Computed values

GFN1-xTB (tight binding) predicts that BeTe in No. 216 (-1% [111] uniaxial strain) has a V/N of 21 Å³ per atom.
GGA-PBEsol predicts that fluorite CdF<sub>2</sub> has a V/N of 13 Å³ per atom. As measured, it has a volume of 13.03 Å³/atom (diffraction).
GGA-PBEsol predicts that TiO in No. 194 has a V/N of 9 Å³ per atom. As measured, TiO (Fm-3m) has a volume of 9.89 Å³/atom (diffraction).
PET-OMat-S (machine-learned potential) predicts that InScN<sub>2</sub> in No. 160 has a V/N of 15 Å³ per atom.
GGA-PBEsol predicts that AlIn<sub>3</sub>Sb<sub>4</sub> in No. 215 has a V/N of 33 Å³ per atom.
revPBE gives half-Heusler HfNiSn in F-43m (+1.2% biaxial strain in the (001) plane) a V/N of 20 Å³ per atom. In experiments on unstrained HfNiSn (F-43m), the volume is 18.76 Å³/atom (diffraction).
PET-OMat-S (machine-learned potential) predicts that marcasite-type RuTe<sub>2</sub> has a V/N of 23 Å³ per atom. Measurements on it find a volume of 22.66 Å³/atom (diffraction).
GGA-PBEsol predicts that cubic SrF2 in Fm-3m has a V/N of 16 Å³ per atom. Experiment gives it a volume of 15.54 Å³/atom (diffraction).
GGA-PBE predicts that Al<sub>2</sub>NP in No. 156 has a V/N of 15 Å³ per atom.
r²SCAN predicts that K3OI in Pm-3m (at 2 GPa) has a V/N of 28 Å³ per atom. In experiments on K3OI (Pm-3m) at ambient pressure, the volume is 29.49 Å³/atom (diffraction).
LDA predicts that zincite (ZnO) (under biaxial strain of -1.5% in the (0001) plane) has a V/N of 11 Å³ per atom. As measured, unstrained ZnO (P63mc) has a volume of 11.80 Å³/atom (diffraction).
GGA-PBEsol predicts that B3N2As in I-4m2 (-2% uniaxial strain along [100]) has a V/N of 8 Å³ per atom.
PET-OMat-S (machine-learned potential) predicts that half-Heusler SnCoV has a V/N of 16 Å³ per atom.
GGA-PBEsol gives MoB in No. 187 a V/N of 11 Å³ per atom. When MoB (I41/amd) is measured, the volume is 10.23 Å³/atom (diffraction).
GGA-PBEsol predicts that BiMg<sub>3</sub>Sb in No. 12 has a V/N of 27 Å³ per atom.
GGA-PBEsol predicts that L12 ScAl3 in Pm-3m has a V/N of 17 Å³ per atom.
LDA predicts that Y4Se3S in Pm-3m has a V/N of 22 Å³ per atom.
RPBE gives zinc-blende ZnTe a V/N of 31 Å³ per atom. When it is measured, the volume is 28.22 Å³/atom (diffraction).
PET-OMAD-S (machine-learned potential) gives B1 LiF a V/N of 8 Å³ per atom. Measurements on LiF (Fm-3m) find a volume of 8.17 Å³/atom (diffraction).
GGA-PBEsol gives rock-salt InN in Fm-3m a V/N of 13 Å³ per atom. In the lab, InN (P63mc) shows a volume of 15.39 Å³/atom (diffraction).
PET-OMat-S (machine-learned potential) predicts that B1 CdTe has a V/N of 29 Å³ per atom. Experimentally, CdTe (F-43m) has a volume of 34.01 Å³/atom (diffraction).
GGA-PBEsol predicts that SnPd<sub>2</sub>Lu in No. 225 has a V/N of 18 Å³ per atom. Experiment gives it a volume of 18.34 Å³/atom (diffraction).
GGA-PBEsol gives LiBC in No. 194 (P = 12 GPa) a V/N of 7 Å³ per atom.
GGA-PBEsol gives Mg<sub>2</sub>PI in No. 166 a V/N of 23 Å³ per atom.
vdW-DF-cx gives Cu in No. 225 (under biaxial strain of -0.8% in the (001) plane) a V/N of 11 Å³ per atom. As measured, unstrained Cu (Fm-3m) has a volume of 11.81 Å³/atom (diffraction).
GGA-PBE predicts that Zn<sub>2</sub>MgSSe<sub>2</sub> in No. 119 has a V/N of 23 Å³ per atom.
GGA-PBE gives CaC<sub>2</sub>-I a V/N of 16 Å³ per atom. As measured, CaC2 (P-1) has a volume of 16.32 Å³/atom (diffraction).
GGA-PBE predicts that rock-salt BaSe in Fm-3m (+0.75% biaxial strain in the (001) plane) has a V/N of 38 Å³ per atom. When unstrained BaSe (Fm-3m) is measured, the volume is 35.94 Å³/atom (diffraction).
GGA-PBE gives hexagonal MgB<sub>2</sub> a V/N of 10 Å³ per atom. When it is measured, the volume is 9.68 Å³/atom (diffraction).
RPBE predicts that ScGaN2 in P3m1 (+3% biaxial strain in the (0001) plane) has a V/N of 14 Å³ per atom.
PBE+D3(BJ) gives zinc-blende BP (-0.5% [111] uniaxial strain) a V/N of 11 Å³ per atom. In the lab, unstrained BP (F-43m) shows a volume of 11.68 Å³/atom (diffraction).
PW91 gives NiAs-type CuSn a V/N of 20 Å³ per atom. When CuSn (P63/mmc) is measured, the volume is 19.33 Å³/atom (diffraction).